Relaxed structures from a DFT study of Ag on B's site in BN (F-43m)

They can include metastable forms and reference structures, such as a clean host or a free molecule. Learned potentials proposed many of the starting structures, and made any amorphous part.

A periodic cell (AgB139N140, charge -1, atomic moments summing to 0.8 μB), relaxed in r2SCAN with forces of up to 0.19 eV/Å left:
280
Lattice="0 -10.829 -7.2194 10.829 7.2194 0 7.2194 0 10.829" pbc="T T T"
N 2.754 -8.075 -6.309
N 1.088 -9.7 -6.086
N 9.742 -4.739 -6.087
B 3.625 -9.015 -5.401
B 1.816 -7.198 -5.404
B 5.417 -7.221 -5.41
B 7.207 -5.425 -5.402
B 9 -3.646 -5.374
B 10.857 -1.75 -5.364
N 2.751 -9.917 -4.461
N 0.906 -8.058 -4.454
N 4.521 -8.117 -4.501
N 2.72 -6.306 -4.51
N 6.312 -6.323 -4.502
N 4.522 -4.511 -4.517
N 8.079 -4.52 -4.463
N 6.322 -2.706 -4.517
N 9.926 -2.704 -4.498
B 1.811 -9.005 -3.589
B 3.615 -7.213 -3.606
B 7.217 -7.226 -3.601
B 1.811 -5.413 -3.613
B 5.415 -5.414 -3.607
B 9.014 -5.43 -3.587
B 3.62 -3.613 -3.618
B 7.205 -3.611 -3.595
B 10.825 -3.607 -3.606
B 9.024 -1.803 -3.608
B 10.831 0.03 -3.586
N 2.712 -8.108 -2.697
N 6.318 -8.123 -2.701
N 4.515 -6.314 -2.708
N 8.116 -6.325 -2.693
N 2.719 -4.52 -2.717
N 6.31 -4.509 -2.7
N 9.922 -4.515 -2.699
N 4.527 -2.714 -2.718
N 8.118 -2.704 -2.701
N 11.728 -2.7 -2.704
N 6.318 -0.904 -2.71
N 9.922 -0.893 -2.7
N 8.118 0.901 -2.709
N 11.732 0.924 -2.692
B 3.608 -9.016 -1.805
B 5.415 -7.212 -1.809
B 3.615 -5.414 -1.807
B 7.216 -5.409 -1.806
B 10.828 -5.417 -1.802
B 1.816 -3.628 -1.821
B 5.416 -3.613 -1.805
B 9.023 -3.608 -1.803
B 12.628 -3.605 -1.81
B 3.628 -1.82 -1.819
B 7.218 -1.804 -1.804
B 10.825 -1.798 -1.806
B 5.413 -0.003 -1.806
B 9.019 0.002 -1.803
B 12.633 0.013 -1.8
B 7.216 1.801 -1.805
B 10.828 1.814 -1.799
N 1.093 -1.136 -1.131
N 4.506 -8.108 -0.913
N 8.125 -8.123 -0.905
N 2.706 -6.308 -0.903
N 6.319 -6.301 -0.917
N 9.927 -6.319 -0.9
N 4.523 -4.52 -0.904
N 8.121 -4.509 -0.902
N 11.73 -4.511 -0.902
N 2.756 -2.757 -0.911
N 6.316 -2.707 -0.902
N 9.925 -2.703 -0.902
N 13.521 -2.702 -0.917
N 4.514 -0.908 -0.905
N 8.118 -0.901 -0.899
N 11.726 -0.894 -0.904
N 6.314 0.898 -0.901
N 9.921 0.905 -0.901
N 8.115 2.699 -0.902
N 11.732 2.709 -0.902
N 9.927 4.495 -0.902
B 5.406 -9.007 -0.022
B 3.605 -7.208 -0.005
B 7.218 -7.195 -0.026
B 5.417 -5.411 -0.008
B 9.027 -5.412 -0.001
B 12.634 -5.415 -0.001
B 3.625 -3.627 -0.004
B 7.219 -3.608 -0.001
B 10.829 -3.607 -0.002
B 14.42 -3.604 -0.022
B 1.828 -1.848 -0.042
B 5.412 -1.806 0.001
B 9.022 -1.803 0
B 12.627 -1.797 -0.008
B 3.6 -0.004 0.001
B 7.215 -0.002 0.003
B 10.824 0.006 -0.001
B 5.407 1.797 0.002
B 9.019 1.803 0.003
B 12.631 1.811 0
B 7.201 3.589 0.004
B 10.826 3.609 0.004
B 8.999 5.372 0.036
N 6.313 -8.059 0.84
N 15.294 -2.696 0.848
N 4.504 -6.3 0.893
N 8.125 -6.308 0.896
N 11.732 -6.318 0.9
N 2.706 -4.512 0.904
N 6.317 -4.509 0.9
N 9.929 -4.508 0.9
N 13.533 -4.511 0.898
N 4.513 -2.709 0.904
N 8.122 -2.706 0.902
N 11.731 -2.703 0.898
N 2.702 -0.899 0.898
N 6.315 -0.904 0.905
N 9.925 -0.901 0.902
N 13.523 -0.89 0.891
N 4.51 0.899 0.907
N 8.117 0.899 0.907
N 11.725 0.907 0.901
N 6.304 2.692 0.906
N 9.919 2.7 0.909
N 8.077 4.463 0.913
N 11.726 4.497 0.905
B 7.186 -8.973 1.75
B 5.404 -7.195 1.786
B 9.025 -7.218 1.804
B 7.221 -5.412 1.801
B 10.833 -5.413 1.801
B 5.413 -3.608 1.804
B 9.026 -3.609 1.803
B 12.638 -3.607 1.8
B 16.218 -3.567 1.759
B 3.601 -1.802 1.803
B 7.218 -1.806 1.806
B 10.83 -1.803 1.802
B 14.422 -1.788 1.788
B 1.828 0.037 1.849
B 5.409 -0.003 1.808
B 9.022 -0.001 1.807
B 12.627 0.009 1.8
B 7.211 1.796 1.811
B 10.824 1.806 1.808
B 14.431 1.813 1.802
B 9.012 3.586 1.823
B 12.627 3.609 1.804
B 10.799 5.362 1.86
N 6.124 -9.693 2.474
N 8.121 -8.108 2.703
N 6.315 -6.308 2.7
N 9.935 -6.311 2.703
N 4.509 -4.51 2.705
N 8.125 -4.511 2.704
N 11.737 -4.51 2.702
N 15.346 -4.506 2.711
N 6.318 -2.709 2.707
N 9.93 -2.707 2.704
N 13.537 -2.702 2.699
N 4.513 -0.905 2.712
N 8.122 -0.905 2.708
N 11.732 -0.9 2.703
N 15.294 -0.848 2.693
N 6.314 0.896 2.713
N 9.924 0.898 2.71
N 13.521 0.918 2.704
N 8.112 2.69 2.72
N 11.726 2.703 2.715
N 13.531 4.512 2.708
N 11.727 6.317 2.726
N 9.919 4.452 2.77
B 9.05 -8.984 3.646
B 7.221 -7.217 3.604
B 10.85 -7.202 3.612
B 5.412 -5.412 3.606
B 9.03 -5.416 3.605
B 12.645 -5.409 3.608
B 7.221 -3.612 3.607
B 10.836 -3.611 3.603
B 14.451 -3.606 3.606
B 5.413 -1.808 3.609
B 9.027 -1.808 3.608
B 12.641 -1.803 3.603
B 16.219 -1.76 3.563
B 3.626 0.004 3.631
B 7.218 -0.006 3.614
B 10.831 -0.002 3.609
B 14.422 0.022 3.599
B 5.418 1.804 3.619
B 9.022 1.794 3.619
B 12.627 1.808 3.608
B 10.822 3.584 3.638
B 14.434 3.611 3.607
B 12.63 5.416 3.614
N 8.127 -6.314 4.506
N 11.749 -6.306 4.512
N 6.317 -4.513 4.507
N 9.935 -4.514 4.504
N 13.542 -4.511 4.511
N 4.509 -2.71 4.51
N 8.126 -2.712 4.507
N 11.739 -2.709 4.503
N 15.348 -2.71 4.502
N 6.317 -0.907 4.512
N 9.931 -0.907 4.508
N 13.54 -0.898 4.504
N 17.148 -0.884 4.508
N 4.523 0.904 4.527
N 8.121 0.894 4.515
N 11.733 0.899 4.511
N 15.336 0.911 4.509
N 9.926 2.686 4.531
N 13.533 2.708 4.512
N 11.731 4.506 4.522
N 13.537 6.316 4.519
B 7.221 -5.421 5.405
B 10.841 -5.41 5.412
B 5.412 -3.611 5.41
B 9.031 -3.619 5.403
B 12.644 -3.609 5.409
B 7.221 -1.811 5.412
B 10.84 -1.81 5.404
B 14.449 -1.807 5.404
B 5.419 0 5.42
B 9.027 -0.008 5.415
B 12.642 -0.004 5.406
B 16.245 0.004 5.409
B 7.221 1.802 5.418
B 10.829 1.793 5.421
B 14.437 1.807 5.413
B 9.024 3.6 5.422
B 12.634 3.608 5.418
B 14.437 5.412 5.415
N 8.126 -4.53 6.295
N 6.316 -2.715 6.306
N 9.94 -2.719 6.298
N 8.127 -0.912 6.308
N 11.748 -0.906 6.299
N 15.342 -0.901 6.313
N 6.318 0.904 6.314
N 9.934 0.893 6.315
N 13.537 0.902 6.314
N 17.143 0.91 6.318
N 11.732 2.703 6.319
N 15.338 2.709 6.316
N 13.536 4.51 6.319
N 15.337 6.315 6.31
B 7.223 -3.638 7.19
B 9.037 -1.825 7.195
B 12.643 -1.807 7.209
B 7.223 -0.004 7.217
B 10.85 -0.012 7.2
B 14.439 -0.002 7.215
B 9.024 1.796 7.219
B 12.634 1.802 7.22
B 16.239 1.806 7.218
B 10.829 3.605 7.221
B 14.439 3.611 7.22
B 16.245 5.415 7.216
N 8.127 -2.771 8.057
N 6.32 -0.904 8.103
N 9.976 -0.917 8.071
N 8.121 0.898 8.106
N 11.735 0.898 8.119
N 9.927 2.704 8.121
N 13.537 2.705 8.12
N 17.142 2.701 8.117
N 15.342 4.512 8.121
B 7.253 -1.859 8.971
B 9.05 -0.047 8.982
B 10.823 1.798 9.027
B 12.635 3.608 9.022
B 16.243 3.607 9.025
B 14.446 5.418 9.025
N 9.924 0.893 9.932
N 11.734 2.706 9.925
N 13.536 4.51 9.925
Ag 7.22 -0.002 10.821

A periodic cell (AgB139N140, charge +1, atomic moments summing to 2.5 μB), relaxed in r2SCAN with forces of up to 0.10 eV/Å left:
280
Lattice="0 -10.829 -7.2194 10.829 7.2194 0 7.2194 0 10.829" pbc="T T T"
N 2.751 -8.08 -6.309
N 1.112 -9.717 -6.107
N 9.717 -4.72 -6.109
B 3.634 -9.015 -5.402
B 1.818 -7.195 -5.405
B 5.416 -7.221 -5.412
B 7.196 -5.426 -5.402
B 8.969 -3.621 -5.359
B 10.842 -1.748 -5.359
N 2.749 -9.919 -4.468
N 0.911 -8.078 -4.47
N 4.521 -8.119 -4.504
N 2.715 -6.308 -4.51
N 6.31 -6.322 -4.504
N 4.517 -4.511 -4.514
N 8.081 -4.521 -4.47
N 6.318 -2.705 -4.513
N 9.928 -2.708 -4.508
B 1.814 -9.011 -3.585
B 3.613 -7.216 -3.607
B 7.218 -7.225 -3.602
B 1.808 -5.414 -3.611
B 5.412 -5.414 -3.606
B 9.012 -5.427 -3.584
B 3.617 -3.612 -3.616
B 7.2 -3.606 -3.589
B 10.826 -3.61 -3.601
B 9.018 -1.799 -3.602
B 10.826 0.024 -3.588
N 2.71 -8.114 -2.698
N 6.319 -8.124 -2.702
N 4.512 -6.317 -2.707
N 8.118 -6.323 -2.695
N 2.715 -4.519 -2.713
N 6.31 -4.51 -2.7
N 9.924 -4.514 -2.703
N 4.524 -2.712 -2.713
N 8.119 -2.704 -2.703
N 11.729 -2.704 -2.707
N 6.319 -0.902 -2.709
N 9.923 -0.897 -2.704
N 8.12 0.902 -2.708
N 11.731 0.915 -2.697
B 3.608 -9.022 -1.804
B 5.415 -7.215 -1.808
B 3.614 -5.417 -1.805
B 7.217 -5.41 -1.802
B 10.829 -5.417 -1.801
B 1.817 -3.633 -1.817
B 5.417 -3.612 -1.8
B 9.022 -3.607 -1.801
B 12.628 -3.611 -1.808
B 3.636 -1.817 -1.818
B 7.22 -1.802 -1.801
B 10.824 -1.801 -1.802
B 5.419 0 -1.807
B 9.02 0.001 -1.801
B 12.631 0.007 -1.799
B 7.218 1.801 -1.807
B 10.825 1.809 -1.801
N 1.112 -1.113 -1.112
N 4.506 -8.114 -0.909
N 8.124 -8.123 -0.902
N 2.705 -6.312 -0.901
N 6.319 -6.309 -0.91
N 9.927 -6.318 -0.901
N 4.52 -4.519 -0.901
N 8.123 -4.51 -0.901
N 11.729 -4.513 -0.904
N 2.75 -2.749 -0.912
N 6.318 -2.706 -0.901
N 9.925 -2.705 -0.902
N 13.523 -2.706 -0.914
N 4.516 -0.906 -0.905
N 8.12 -0.901 -0.9
N 11.726 -0.898 -0.904
N 6.316 0.9 -0.903
N 9.923 0.905 -0.901
N 8.117 2.703 -0.903
N 11.732 2.709 -0.901
N 9.927 4.508 -0.9
B 5.403 -9.012 -0.024
B 3.604 -7.212 -0.002
B 7.223 -7.199 -0.019
B 5.42 -5.412 -0.003
B 9.028 -5.411 0
B 12.63 -5.417 -0.002
B 3.63 -3.629 0.004
B 7.221 -3.608 0.001
B 10.828 -3.608 -0.001
B 14.415 -3.611 -0.024
B 1.86 -1.86 -0.013
B 5.419 -1.807 0.003
B 9.023 -1.804 0.002
B 12.624 -1.802 -0.006
Ag 0.001 0 -0.001
B 3.619 -0.003 0
B 7.218 -0.002 0.002
B 10.823 0.002 0
B 5.412 1.798 -0.001
B 9.019 1.801 0.001
B 12.632 1.806 0.003
B 7.196 3.586 -0.002
B 10.827 3.602 0.002
B 8.967 5.359 0.013
N 6.308 -8.079 0.861
N 4.506 -6.305 0.898
N 8.125 -6.313 0.899
N 11.731 -6.318 0.9
N 2.706 -4.511 0.905
N 6.319 -4.511 0.903
N 9.928 -4.509 0.9
N 13.532 -4.513 0.897
N 4.516 -2.71 0.906
N 8.122 -2.707 0.903
N 11.729 -2.705 0.899
N 15.297 -2.698 0.858
N 2.711 -0.901 0.901
N 6.317 -0.904 0.904
N 9.925 -0.902 0.903
N 13.523 -0.894 0.895
N 4.512 0.9 0.906
N 8.119 0.9 0.904
N 11.726 0.906 0.902
N 6.306 2.694 0.904
N 9.921 2.705 0.906
N 8.078 4.469 0.912
N 11.727 4.51 0.901
B 7.207 -8.969 1.749
B 16.187 -3.597 1.747
B 5.402 -7.193 1.792
B 9.031 -7.212 1.799
B 7.222 -5.41 1.802
B 10.831 -5.411 1.8
B 5.419 -3.61 1.808
B 9.025 -3.608 1.803
B 12.63 -3.608 1.799
B 3.617 -1.811 1.811
B 7.221 -1.806 1.806
B 10.827 -1.804 1.803
B 14.412 -1.79 1.79
B 5.418 -0.005 1.809
B 9.023 -0.002 1.805
B 12.625 0.007 1.803
B 7.214 1.795 1.808
B 10.825 1.802 1.808
B 14.433 1.811 1.807
B 9.01 3.583 1.819
B 12.635 3.605 1.811
B 1.86 0.013 1.862
B 10.814 5.36 1.862
N 6.108 -9.718 2.497
N 8.121 -8.118 2.708
N 6.315 -6.313 2.704
N 9.932 -6.314 2.704
N 4.511 -4.51 2.707
N 8.124 -4.512 2.706
N 11.734 -4.511 2.703
N 15.337 -4.51 2.708
N 6.32 -2.709 2.709
N 9.928 -2.707 2.706
N 13.534 -2.703 2.701
N 4.516 -0.906 2.712
N 8.122 -0.904 2.708
N 11.73 -0.9 2.705
N 15.298 -0.859 2.696
N 6.316 0.897 2.712
N 9.925 0.901 2.709
N 13.523 0.915 2.707
N 8.114 2.694 2.716
N 11.727 2.707 2.711
N 13.535 4.512 2.709
N 11.728 6.319 2.712
N 9.916 4.469 2.751
B 9.081 -8.969 3.622
B 7.219 -7.21 3.607
B 10.853 -7.198 3.606
B 5.412 -5.41 3.609
B 9.028 -5.412 3.604
B 12.638 -5.41 3.606
B 7.221 -3.611 3.608
B 10.832 -3.609 3.604
B 14.431 -3.607 3.607
B 5.418 -1.809 3.611
B 9.025 -1.806 3.607
B 12.632 -1.801 3.605
B 16.188 -1.747 3.595
B 3.632 -0.003 3.633
B 7.22 -0.006 3.612
B 10.829 0 3.609
B 14.417 0.025 3.609
B 5.421 1.802 3.616
B 9.023 1.795 3.616
B 12.628 1.81 3.612
B 10.828 3.588 3.635
B 14.439 3.609 3.612
B 12.637 5.409 3.618
N 8.125 -6.317 4.509
N 11.744 -6.307 4.511
N 6.316 -4.513 4.51
N 9.931 -4.513 4.506
N 13.538 -4.511 4.512
N 4.511 -2.709 4.511
N 8.124 -2.71 4.51
N 11.735 -2.707 4.506
N 15.339 -2.708 4.508
N 6.318 -0.906 4.515
N 9.929 -0.904 4.51
N 13.537 -0.898 4.508
N 17.148 -0.897 4.509
N 4.522 0.902 4.525
N 8.122 0.897 4.516
N 11.732 0.903 4.512
N 15.338 0.908 4.513
N 9.927 2.694 4.524
N 13.535 2.709 4.514
N 11.732 4.509 4.518
N 13.538 6.315 4.516
B 7.218 -5.417 5.408
B 10.836 -5.408 5.411
B 5.412 -3.612 5.411
B 9.027 -3.615 5.404
B 12.635 -3.606 5.412
B 7.221 -1.81 5.41
B 10.836 -1.806 5.405
B 14.434 -1.798 5.416
B 5.419 -0.004 5.418
B 9.028 -0.004 5.412
B 12.639 0.002 5.409
B 16.238 0.009 5.417
B 7.223 1.803 5.415
B 10.832 1.8 5.419
B 14.438 1.809 5.416
B 9.027 3.604 5.42
B 12.635 3.609 5.419
B 14.438 5.409 5.415
N 8.124 -4.524 6.304
N 6.316 -2.712 6.312
N 9.935 -2.715 6.304
N 8.126 -0.908 6.315
N 11.744 -0.903 6.304
N 15.341 -0.901 6.316
N 6.318 0.903 6.319
N 9.931 0.898 6.317
N 13.538 0.904 6.315
N 17.143 0.906 6.318
N 11.733 2.706 6.319
N 15.34 2.709 6.317
N 13.536 4.511 6.318
N 15.338 6.314 6.314
B 7.218 -3.633 7.195
B 9.039 -1.82 7.192
B 12.64 -1.803 7.213
B 7.222 -0.003 7.211
B 10.854 -0.001 7.197
B 14.438 0.002 7.219
B 9.031 1.806 7.214
B 12.638 1.806 7.218
B 16.238 1.805 7.219
B 10.832 3.61 7.218
B 14.437 3.608 7.218
B 16.239 5.408 7.212
N 8.131 -2.752 8.077
N 6.319 -0.902 8.117
N 9.972 -0.913 8.078
N 8.121 0.898 8.12
N 11.737 0.903 8.118
N 9.928 2.706 8.122
N 13.538 2.707 8.121
N 17.143 2.705 8.119
N 15.341 4.512 8.121
B 7.233 -1.862 8.967
B 9.082 -0.016 8.969
B 10.838 1.808 9.019
B 12.634 3.609 9.019
B 16.237 3.602 9.02
B 14.431 5.41 9.018
N 9.932 0.899 9.929
N 11.735 2.709 9.924
N 13.534 4.509 9.923

A periodic cell (AgB63N64, charge +2, net moment 2 μB), relaxed in HSE06 with forces of up to 0.11 eV/Å left:
128
Lattice="-7.2194 0 7.2194 0 7.2194 7.2194 -7.2194 7.2194 0" pbc="T T T"
B -3.61 3.609 0.007
B -3.616 1.811 1.811
B -5.407 3.602 1.811
B -1.812 3.616 1.811
B -3.604 5.407 1.811
B -1.856 0.007 1.859
B -0.005 1.858 1.861
B -7.213 5.361 1.86
B -5.362 7.212 1.86
N -2.708 2.707 2.708
N -4.512 4.511 2.708
N -6.318 6.318 2.716
N -8.12 8.12 2.716
B -3.609 0.013 3.611
B -5.409 1.81 3.603
B -1.813 1.812 3.621
B -7.207 3.61 3.61
B -3.61 3.609 3.611
B -0.012 3.609 3.61
B -9.027 5.411 3.63
B -5.406 5.406 3.621
B -1.81 5.408 3.603
B -7.219 7.219 3.626
B -3.61 7.206 3.611
B -5.412 9.027 3.629
N -4.512 2.706 4.511
N -6.314 4.511 4.514
N -2.708 4.511 4.511
N -8.122 6.316 4.515
N -4.511 6.314 4.514
N -9.928 8.124 4.514
N -6.316 8.121 4.515
N -8.125 9.927 4.514
B -3.606 1.81 5.41
B -9.029 3.626 5.413
B -5.409 3.614 5.409
B -1.811 3.604 5.409
B -10.812 5.409 5.414
B -7.217 5.416 5.42
B -3.614 5.408 5.409
B -9.023 7.221 5.42
B -5.416 7.216 5.42
B -7.222 9.022 5.42
B -3.626 9.029 5.414
B -5.409 10.811 5.413
N -6.322 2.706 6.317
N -8.122 4.513 6.317
N -4.511 4.511 6.315
N -9.926 6.317 6.317
N -6.316 6.316 6.318
N -2.706 6.322 6.317
N -11.733 8.116 6.318
N -8.122 8.122 6.318
N -4.513 8.121 6.317
N -9.927 9.926 6.315
N -6.317 9.925 6.317
N -8.116 11.731 6.317
B -5.376 1.843 7.206
B -7.222 3.619 7.222
B -3.61 3.609 7.197
B -9.023 5.415 7.224
B -5.417 5.417 7.22
B -1.843 5.376 7.204
B -10.819 7.217 7.222
B -7.219 7.219 7.222
B -3.62 7.221 7.221
B -9.022 9.021 7.22
B -5.416 9.022 7.224
B -7.217 10.818 7.221
N -8.12 2.708 8.118
N -9.927 4.512 8.123
N -6.317 4.513 8.121
N -11.731 6.318 8.118
N -8.122 6.316 8.121
N -4.513 6.317 8.121
N -9.926 8.121 8.121
N -6.317 8.121 8.121
N -2.708 8.119 8.118
N -11.71 9.948 8.139
N -8.122 9.925 8.121
N -4.512 9.926 8.123
N -9.947 11.71 8.139
N -6.319 11.729 8.118
N -13.354 8.303 8.329
N -8.302 13.355 8.324
B -5.417 3.628 9.032
B -7.223 5.416 9.023
B -3.628 5.416 9.031
B -9.022 7.215 9.023
B -5.417 7.222 9.023
B -10.81 9.021 9.032
B -7.216 9.021 9.023
B -9.022 10.809 9.031
N -8.125 4.511 9.925
N -9.927 6.314 9.925
N -6.317 6.316 9.923
N -8.122 8.121 9.923
N -4.512 8.124 9.925
N -9.926 9.926 9.925
N -6.314 9.926 9.925
N -11.731 11.731 9.925
N -11.703 8.128 9.955
N -13.53 9.954 9.955
N -8.128 11.704 9.954
N -9.953 13.529 9.954
B -5.412 5.41 10.812
B -7.22 7.218 10.817
B -9.027 9.027 10.812
B -10.829 10.829 10.83
N -8.12 6.318 11.726
N -9.955 8.129 11.701
N -6.32 8.119 11.726
N -11.731 9.926 11.731
N -8.129 9.956 11.7
N -13.529 11.7 11.7
N -9.927 11.731 11.731
N -11.703 13.527 11.701
B -7.215 5.359 12.573
B -9.077 7.221 12.574
B -5.362 7.216 12.575
B -7.224 9.078 12.574
N -8.33 8.329 13.327
N -13.33 13.326 13.327
N -9.957 9.957 13.532
N -11.701 11.7 13.532
Ag -7.218 7.22 14.428
B -9.081 9.081 14.43
B -12.577 12.576 14.43

A periodic cell (AgB63N64, charge +1, net moment 3 μB), relaxed in HSE06 with forces of up to 0.13 eV/Å left:
128
Lattice="-7.2194 0 7.2194 0 7.2194 7.2194 -7.2194 7.2194 0" pbc="T T T"
B -3.61 3.609 0.003
Ag -7.219 7.219 0.012
B -3.614 1.807 1.808
B -5.412 3.605 1.808
B -1.807 3.613 1.808
B -3.605 5.412 1.808
N -2.707 2.707 2.705
N -4.512 4.512 2.704
N -6.32 6.32 2.705
N -8.118 8.118 2.705
B -3.61 0.004 3.611
B -5.412 1.807 3.605
B -1.808 1.808 3.614
B -7.216 3.609 3.611
B -3.61 3.609 3.61
B -0.004 3.609 3.611
B -9.03 5.409 3.627
B -5.412 5.41 3.614
B -1.807 5.411 3.605
B -7.219 7.219 3.616
B -3.609 7.215 3.612
B -5.409 9.029 3.627
N -4.512 2.707 4.511
N -6.315 4.511 4.511
N -2.707 4.511 4.51
N -8.122 6.316 4.512
N -4.513 6.315 4.511
N -9.926 8.123 4.51
N -6.317 8.121 4.511
N -8.123 9.926 4.511
B -3.605 1.807 5.411
B -9.029 3.623 5.412
B -5.412 3.614 5.412
B -1.807 3.605 5.411
B -10.814 5.409 5.412
B -7.218 5.415 5.416
B -3.614 5.411 5.411
B -9.023 7.22 5.417
B -5.415 7.218 5.416
B -7.221 9.022 5.416
B -3.624 9.029 5.411
B -5.409 10.814 5.411
N -6.32 2.708 6.318
N -8.122 4.513 6.315
N -4.512 4.511 6.313
N -9.925 6.316 6.316
N -6.316 6.316 6.315
N -2.709 6.319 6.318
N -11.73 8.119 6.318
N -8.122 8.121 6.316
N -4.513 8.122 6.316
N -9.927 9.927 6.313
N -6.317 9.925 6.315
N -8.118 11.73 6.318
B -7.219 3.617 7.221
B -3.609 3.609 7.213
B -9.023 5.415 7.222
B -5.416 5.415 7.218
B -10.821 7.219 7.221
B -7.219 7.219 7.22
B -3.618 7.218 7.22
B -9.023 9.022 7.218
B -5.416 9.023 7.222
B -12.584 9.074 7.227
B -7.22 10.82 7.221
B -9.074 12.583 7.227
N -8.118 2.707 8.117
N -9.926 4.511 8.122
N -6.315 4.513 8.122
N -11.731 6.319 8.117
N -8.122 6.317 8.121
N -4.513 6.315 8.122
N -9.925 8.123 8.122
N -6.317 8.121 8.121
N -2.708 8.118 8.117
N -8.123 9.924 8.122
N -4.512 9.926 8.122
N -11.701 9.956 8.128
N -9.957 11.701 8.128
N -6.32 11.731 8.117
N -13.33 8.327 8.323
N -8.328 13.33 8.323
B -5.41 3.624 9.032
B -7.221 5.416 9.024
B -3.625 5.409 9.031
B -9.023 7.217 9.024
B -5.416 7.22 9.024
B -10.813 9.028 9.031
B -7.218 9.022 9.024
B -9.029 10.813 9.031
B -12.582 7.23 9.074
B -14.427 9.076 9.075
B -7.231 12.581 9.075
B -9.076 14.428 9.074
N -8.123 4.512 9.926
N -9.926 6.316 9.926
N -6.316 6.315 9.925
N -8.123 8.122 9.925
N -4.512 8.122 9.926
N -9.927 9.926 9.927
N -6.316 9.926 9.926
N -11.732 11.731 9.927
N -11.701 8.127 9.957
N -13.531 9.957 9.957
N -8.128 11.7 9.956
N -9.957 13.53 9.956
B -5.409 5.409 10.817
B -7.219 7.219 10.821
B -9.029 9.029 10.816
B -10.829 10.829 10.831
N -8.119 6.319 11.729
N -9.954 8.127 11.703
N -6.32 8.119 11.729
N -11.731 9.927 11.731
N -8.127 9.954 11.703
N -13.531 11.703 11.703
N -9.927 11.73 11.732
N -11.704 13.53 11.703
B -9.073 7.227 12.585
B -7.229 9.073 12.584
B -14.429 12.584 12.584
B -12.585 14.43 12.584
N -8.319 8.318 13.335
N -13.339 13.339 13.335
N -9.956 9.955 13.531
N -11.702 11.701 13.531
B -9.076 9.075 14.425
B -12.581 12.581 14.425

A periodic cell (AgB63N64, net moment 2 μB), relaxed in HSE06 with forces of up to 0.14 eV/Å left:
128
Lattice="-7.2194 0 7.2194 0 7.2194 7.2194 -7.2194 7.2194 0" pbc="T T T"
B -3.61 3.609 0
B -3.615 1.805 1.81
B -5.413 3.602 1.81
B -1.807 3.616 1.81
B -3.605 5.413 1.809
N -2.708 2.707 2.709
N -4.511 4.511 2.709
N -6.319 6.318 2.705
N -8.119 8.119 2.706
B -5.418 1.8 3.618
B -1.807 1.805 3.613
B -7.22 3.61 3.609
B -3.61 3.609 3.613
B -9.027 5.41 3.618
B -5.413 5.413 3.613
B -1.802 5.418 3.618
B -10.828 7.218 3.609
B -7.219 7.219 3.61
B -3.611 7.22 3.609
B -5.411 9.028 3.619
B -7.218 10.828 3.609
N -4.513 2.705 4.515
N -6.316 4.514 4.511
N -2.706 4.513 4.515
N -8.122 6.316 4.511
N -4.513 6.316 4.511
N -9.925 8.121 4.512
N -6.317 8.121 4.511
N -8.123 9.924 4.511
B -9.034 3.623 5.41
B -5.415 3.612 5.415
B -10.816 5.404 5.411
B -7.218 5.415 5.415
B -3.611 5.416 5.415
B -9.024 7.219 5.416
B -5.415 7.219 5.416
B -10.828 9.021 5.415
B -7.22 9.023 5.415
B -3.622 9.034 5.411
B -9.023 10.825 5.415
B -5.405 10.814 5.41
N -6.322 2.715 6.319
N -8.123 4.516 6.315
N -4.513 4.514 6.314
N -9.923 6.315 6.316
N -6.317 6.318 6.316
N -2.711 6.323 6.32
N -11.728 8.115 6.32
N -8.121 8.12 6.316
N -4.515 8.123 6.315
N -9.926 9.924 6.315
N -6.315 9.921 6.315
N -8.116 11.723 6.319
B -7.222 3.616 7.222
B -3.61 3.609 7.214
B -9.024 5.415 7.223
B -5.415 5.416 7.22
B -10.825 7.216 7.222
B -7.219 7.219 7.222
B -3.614 7.222 7.222
B -9.023 9.021 7.22
B -5.414 9.023 7.223
B -12.595 9.065 7.229
B -7.216 10.821 7.222
B -9.063 12.592 7.229
N -8.124 2.72 8.121
N -9.925 4.514 8.126
N -6.317 4.516 8.122
N -11.723 6.315 8.12
N -8.121 6.318 8.123
N -4.515 6.317 8.122
N -9.923 8.121 8.122
N -6.318 8.12 8.123
N -2.716 8.123 8.12
N -8.122 9.921 8.123
N -4.513 9.923 8.126
N -11.704 9.954 8.124
N -9.954 11.702 8.124
N -6.315 11.718 8.12
N -13.351 8.312 8.31
N -8.307 13.345 8.31
B -5.412 3.622 9.029
B -7.221 5.416 9.028
B -3.621 5.411 9.028
B -9.023 7.218 9.028
B -5.416 7.219 9.028
B -10.817 9.027 9.028
B -7.218 9.021 9.028
B -9.027 10.815 9.029
B -12.593 7.229 9.059
B -14.428 9.069 9.061
B -7.23 12.589 9.06
B -9.065 14.428 9.059
N -8.123 4.516 9.93
N -9.924 6.316 9.929
N -6.317 6.316 9.927
N -11.706 8.123 9.949
N -8.122 8.122 9.927
N -4.515 8.121 9.929
N -9.927 9.926 9.923
N -6.316 9.922 9.93
N -11.73 11.731 9.922
N -8.123 11.703 9.95
N -9.952 13.533 9.949
N -13.535 9.954 9.95
B -7.219 7.219 10.836
B -9.03 9.03 10.819
B -10.829 10.828 10.827
B -12.628 12.626 10.818
N -8.114 6.324 11.739
N -9.962 8.128 11.696
N -6.324 8.114 11.739
N -11.732 9.924 11.725
N -8.127 9.963 11.695
N -13.53 11.693 11.695
N -9.925 11.733 11.725
N -11.696 13.529 11.697
B -9.068 7.259 12.603
B -7.26 9.072 12.602
B -14.399 12.585 12.601
B -12.59 14.398 12.603
N -8.35 8.356 13.355
N -13.307 13.3 13.354
N -9.97 9.971 13.534
N -11.688 11.686 13.534
Ag -7.221 7.22 14.388
B -9.079 9.081 14.413
B -12.579 12.576 14.413
